[PET-OMat-S+D3(BJ) (machine-learned potential)] ordered NbAs0.5P0.5 (space group Pc) (remark: without LO-TO splitting): top optical phonon = 375 cm⁻¹
[GGA-PBEsol] half-Heusler TiCoAs: computed smallest direct gap = 2.092 eV
[r²SCAN] RbCsAg3AuAs2 (space group Cm), fixed RbCsAg3AuP2 cell (remark: doubtful): mean electronic relative permittivity = 7.968, long-wavelength refractive index (mean over directions) = 2.823
[GGA-PBEsol] HfZrCo2As2 (space group P-4m2): elastic Debye temperature = 409.0 K
[HSE06] Li3Ti3Ir3Sn2Si (space group Imm2) (remark: doubtful: it includes the strain energy of another functional's geometry): energy of mixing from LiTiIrSn and LiTiIrSi in the F-43m structure = 8.378 meV/atom
[optB88-vdW] MgAgCl3 (space group P-31m): computed band gap = 3.12 eV
[r²SCAN] YRu2GeAs (space group I4mm): lowest optical phonon at the zone centre (negative if imaginary) = 120.1 cm⁻¹
[r²SCAN] BaSr3H4N4 (space group Imm2): density = 4.021 g/cm³, mean distance to the nearest neighbour = 1.514 Å, lattice constant a = 5.314 Å, lattice constant b = 11.16 Å, lattice constant c = 6.410 Å, mean distance from Sr to its 10 nearest neighbours = 2.780 Å
[N12] Ag2HgSiSe3Te (space group Cm): density of states within about 0.4 eV of the Fermi level = 0.135 states/eV per atom
[HSE06] Cd5ZnS4Te2 (space group Cm): computed band gap = 1.33 eV
[LDA] LiAuMoSe4 (space group I-4): energy of formation = -0.27 eV per atom
[PBEsol+SOC] CaAgZnSi2 (space group I-4m2), (001) in-plane biaxial strain of +3%: density of states within about 0.2 eV of the Fermi level = 0.233 states/eV per atom
[GGA-PBEsol] cubic TiS2 (space group Fd-3m), +6.75% [110]/[001] shear strain: mean distance to the nearest neighbour = 2.399 Å, shortest distance from Ti to its first shell of neighbours = 2.387 Å, longest distance from Ti to its first shell of neighbours = 2.426 Å
[vdW-DF3-opt2] PbZn3SSe3 (space group Pmm2): energy of formation = -0.56 eV per atom
[r²SCAN] Ba2LuO3Br (space group P4/nmm): lowest optical phonon at the zone centre (negative if imaginary) = 36.37 cm⁻¹, mean electronic relative permittivity = 3.808, long-wavelength refractive index (mean over directions) = 1.951, birefringence (extraordinary less ordinary index) = 0.030
[PET-MAD-S 1.6 (machine-learned potential)] AgGa2AsSe2 (space group I-4m2): energy of formation = -0.49 eV per atom
[HSE06] Ga2Se2Te (space group I41md), uniaxial strain ∥ [001]: -1%: volume = 29.2 Å³ per atom [measured: unstrained Ga2Se2Te (I41md): volume = 28.26 Å³/atom (diffraction)]
[PET-OMat-S (machine-learned potential)] ordered YW0.5Mo0.5 (space group P4mm): shear modulus (Hill average) = 33.58 GPa, Young's modulus (Hill average) = 87.52 GPa, elastic constant C11 = 182.0 GPa, elastic constant C12 = 43.83 GPa, elastic constant C13 = 36.88 GPa, elastic constant C33 = 98.09 GPa
[HSE06] chalcopyrite AgInSe2 (space group I-42d), (110) in-plane biaxial strain of +0.5% (remark: without LO-TO splitting): top optical phonon = 207 cm⁻¹ [measured: unstrained AgInSe2 (I-42d): highest zone-centre phonon = 219 cm⁻¹ (single crystal, polarised far-infrared reflectivity at room temperature)]
[GGA-PBEsol] LaAl2C2 (space group P-3m1): resistivity times mean free path, ρλ (in the basal plane) = 11.71 10⁻¹⁶ Ω m², resistivity times mean free path, ρλ (along c) = 128.5 10⁻¹⁶ Ω m², Poisson's ratio (Hill average) = 0.183, longitudinal speed of sound in a polycrystal = 7.540 km/s, transverse speed of sound in a polycrystal = 4.698 km/s, elastic Debye temperature = 643.1 K
[r²SCAN] TiNb3C2N2 (space group P4/mmm): energy of formation = -1.06 eV per atom
[LDA] CaC6 (space group R-3m): energy of formation = -0.12 eV per atom
[MS-PBEl] HfMoCo4 (space group F-43m): density of states within about 0.2 eV of the Fermi level = 1.580 states/eV per atom
[r2SCAN+rVV10] Ag2ScInS4 (space group I-4): volume = 24.0 Å³ per atom